{"compound": "hexagonal YAuSi", "space_group": "P-62m", "experiment": "YAuSi (P63mc): volume 20.03 Å³/atom (diffraction)", "method": "OFR2", "volume [Å^3/atom]": 19.2}
{"compound": "monoclinic ordered WGe₀.₅Si₁.₅", "space_group": "Cm", "method": "r2SCAN", "volume [Å^3/atom]": 13.8}
{"compound": "tetragonal Rh₅Ni", "space_group": "P4/mmm", "system": "-1% axial strain in the [001] direction", "method": "r2SCAN", "remark": "without LO-TO splitting", "highest Γ-point phonon frequency [1/cm]": 261}
{"compound": "orthorhombic ScSCl", "space_group": "Pmmn", "method": "PET-OMat-S+D3(BJ) (machine-learned potential)", "volume [Å^3/atom]": 22.7}
{"compound": "hexagonal Ba₂NiCuAs₂", "space_group": "P-6m2", "method": "r2SCAN", "remark": "doubtful", "intraband plasma energy for polarisation parallel to the c axis [eV]": 0.202}
{"compound": "trigonal ordered ZnS₀.₈Te₀.₂", "space_group": "P3m1", "method": "r2SCAN", "remark": "without LO-TO splitting", "highest Γ-point phonon frequency [1/cm]": 339}
{"compound": "cubic NbRhCo₄", "space_group": "F-43m", "method": "r2SCAN", "formation energy from the elements [eV/atom]": -0.17}
{"compound": "tetragonal Ba₂CuAl₇", "space_group": "P-4m2", "method": "revTPSS", "formation energy from the elements [eV/atom]": -0.18}
{"compound": "zinc-blende NiN", "method": "PBEsol", "K0 [GPa]": 238}
{"compound": "orthorhombic Ga₂AlP₂As", "space_group": "Imm2", "system": "+3% biaxial strain parallel to (010), zero out-of-plane strain", "method": "mTASK", "calculated E_gap [eV]": 2.36}
{"compound": "trigonal Nb₄Ta₃Mo₂", "space_group": "P-3m1", "method": "r²SCAN+SOC", "volume [Å^3/atom]": 17.4}
{"compound": "hexagonal Sc₂PBi", "space_group": "P6₃/mmc", "method": "r2SCAN", "lattice parameter a [Å]": 3.925, "c-axis length [Å]": 13.57, "crystal density [g/cm³]": 6.052, "mean distance to the closest neighbouring atom [Å]": 2.758, "distance from bismuth to the closest atom in its first coordination shell [Å]": 3.000, "longest center-to-vertex distance in the Bi coordination polyhedron [Å]": 3.000}
{"compound": "chalcopyrite CuInSe₂", "space_group": "I-42d", "system": "-1.6% axial strain in the [110] direction", "experiment": "unstrained CuInSe2 (I-42d): thermal conductivity 3.7 W/(m K) (298 K); unstrained CuInSe2 (chalcopyrite, I-42d): thermal conductivity 0.086 W/(cm K)", "method": "r2SCAN", "lowest zone-center optical phonon frequency (negative if imaginary) [1/cm]": 57.51, "average κL at room temperature [W/(m K)]": 7.580, "κL (⊥ c, 300 K) [W/(m K)]": 7.501, "c-axis component of the lattice thermal conductivity tensor at room temperature [W/(m K)]": 7.737, "average κL at room temperature (isotopically pure) [W/(m K)]": 7.624}
{"compound": "PtSn", "space_group": "P213", "experiment": "PtSn (niggliite, nickeline group, P63/mmc): density 13.18 g/cm³", "method": "r2SCAN", "crystal density [g/cm³]": 12.94, "mean distance to the closest neighbouring atom [Å]": 2.731, "lattice parameter a [Å]": 5.441, "average Pt-site bond length (13 nearest neighbors) [Å]": 3.237}
{"compound": "rhombohedral In₆NP₄As", "space_group": "R3", "system": "(0001) biaxial strain, ε = -1%", "method": "r²SCAN0", "calculated Eg (direct) [eV]": 1.384}
{"compound": "Ba3HfTi2P6", "space_group": "C2/m", "method": "PET-MAD-S 1.6 (machine-learned potential)", "K0 [GPa]": 74}